Calculated properties

Q: What does PBEsol give for ordered Bi3CuSi0.5Ge0.5Se7 (#143)?
A: The mean electron mass is 0.28 m_e.

Q: What does HSE06 give for a (1 1 0)-oriented Al1 F6 Na1 Tl2 surface (#225) (8.8 Å thick)?
A: The mean distance to the nearest neighbour is 2.050 Å, the distance between the film's outermost nuclei is 8.313 Å and the shortest distance between two atoms is 1.789 Å.

Task: estimate the HSE06 result for a (1 1 0)-oriented Mo3 Ta2 surface (#123) (4.5 Å thick).
Answer: work function 4.55 eV

Q: What does HSE06 give for a sheet of InSbSe3?
A: The theoretical widest gap near the Fermi level is 1.183 eV and the theoretical gap between filled and empty levels is 1.183 eV.

Q: What does HSE06 give for Zr_Ta (site 2 of 3) in ordered Ta1.5Nb1.5WC2 (#156) (substitution level 1/12)?
A: The density of states within about 0.4 eV of the Fermi level is 0.280 states/eV per atom.

Q: What does rVV10 give for a 2D sheet of Se8 Ta1 Zr3 (#166) (number of layers: 2)?
A: The cleavage energy is 0.39 J/m2.

Q: What does r2SCAN give for V_Ga^0 in As1 Ga1 In1 N1 (#25) (32-atom supercell)?
A: The largest shift of a host atom is 0.498 Å.

Q: What does r2SCAN give for Sb_In^0 in ordered In0.25Al0.75As0.5Sb0.5 (#35) (32-atom supercell)?
A: The mean outward shift of the defect site's first shell of neighbours is 0.120 Å and the largest shift of a host atom is 0.276 Å.

Q: What does PBEsol give for C1 Co1 Cr2 Ir1 (#12)?
A: The density is 11.69 g/cm³, the mean distance to the nearest neighbour is 2.164 Å, the lattice constant a is 17.08 Å, the lattice constant b is 2.677 Å, the lattice constant c is 4.576 Å and the β of the conventional cell is 94.58 °.

Q: What does LDA give for Cu1 Ga4 In1 O8 (#216)?
A: The density of states within about 0.4 eV of the Fermi level is 0.504 states/eV per atom and the largest spin moment on one atom is 0.000 μB.

Q: What does SevenNet-l3i5 (machine-learned potential) give for V_Ta^0 (site 1 of 2) in C3 Nb1 Ta1 Ti1 (#156) (48-atom host supercell, chemical potentials taken from the elemental phases)?
A: The defect formation energy is 5.20 eV.

Task: estimate the r2SCAN+SOC result for Cu2GeSTe2 (Imm2).
Answer: density of states within about 0.2 eV of the Fermi level 0.233 states/eV per atom

Task: estimate the PBEsol result for Ga3AlNAs3 (Pmm2).
Answer: volume 19.0 Å³/atom

Q: What does rev-vdW-DF2 give for P_S in 2H-NbS2 (25% P substitution)?
A: The density of states within about 0.4 eV of the Fermi level is 0.501 states/eV per atom.

Q: What does PBEsol give for B substituting for Si (site 1 of 2) in MoSi7C8 (I-4m2) (1 in 14)?
A: The substitution energy is 0.78 eV.

Task: estimate the HSE06 result for Al1 Ga1 Hf1 Tl1 (#22).
Answer: theoretical band gap 0.00 eV

Q: What does PBEsol give for Co1 Sb3 Zr5 (#193)?
A: The density of states within about 0.4 eV of the Fermi level is 0.711 states/eV per atom.

Q: What does LDA give for a (11-20)-oriented C2 Ga1 Sb1 Sc4 surface (#187) (8.3 Å thick) (remark: doubtful: it includes the strain energy of another functional's geometry)?
A: The surface energy is 1.49 J/m2.

Task: estimate the DD-RSH-CAM result for Ge1 O4 Sn2 Zn1 (#6).
Answer: theoretical band gap 1.54 eV

Q: What does AM05 give for Zr6RuTe2 (P-62m)?
A: The energy of formation is -0.63 eV/atom.

Task: estimate the GAM result for TiNb2TaC4 (P4/mmm).
Answer: density of states within about 0.4 eV of the Fermi level 0.346 states/eV per atom

Task: estimate the PBEsol result for the (10-10) surface of In3Se (R-3m) (3.4 Å film) (remark: doubtful).
Answer: work function 4.13 eV

Task: estimate the r2SCAN result for ordered Rb2Se0.25S0.25Te0.5 (#10).
Answer: volume 46.6 Å³/atom

Q: What does PET-OMat-S (machine-learned potential) give for V_Sn^0 in Cu4 Sb1 Sn1 (#216) (24-atom host supercell, chemical potentials taken from the elemental phases)?
A: The defect formation energy is -0.21 eV.

Task: estimate the r2SCAN result for Pd7Cu4In (P-1).
Answer: lattice constant a 4.735 Å, lattice constant b 5.446 Å and lattice constant c 7.187 Å

Q: What does LDA give for Al1 Cu3 Ni4 (#25)?
A: The density of states within about 0.4 eV of the Fermi level is 0.795 states/eV per atom.

Q: What does PBEsol give for a (1 0 1)-oriented Ga1 Ge1 Nb4 surface (#124) (6.0 Å thick)?
A: The surface energy is 2.36 J/m2.

Task: estimate the PBEsol result for B1 Bi1 O3 (#14).
Answer: volume 13.0 Å³/atom
In experiments on it, the volume is 13.07 Å³/atom (diffraction).

Task: estimate the optPBE-vdW result for Ga9 Sc1 Y2 (#123).
Answer: density of states within about 0.4 eV of the Fermi level 0.379 states/eV per atom

Q: What does r2SCAN give for the (111) surface of Rb2PdF6 (Fm-3m) (9.9 Å film)?
A: The electron affinity is 4.53 eV.

Task: estimate the r2SCAN result for Cu1 O3 Sr2 (#71).
Answer: lattice constant a 3.510 Å, lattice constant b 3.927 Å, lattice constant c 12.60 Å, density 5.486 g/cm³, mean distance to the nearest neighbour 2.134 Å and mean distance from Sr to its 7 nearest neighbours 2.592 Å
When it is measured, a = 3.496 Å (X-ray powder diffraction, on the paper's own axes).

Q: What does r2SCAN+D4 give for Se_Br (site 1 of 3) in Br3 Cu1 K2 (#62) (substitution level 1/24)?
A: The net spin moment of the cell is 1 μB and the largest spin moment on one atom is 0.257 μB.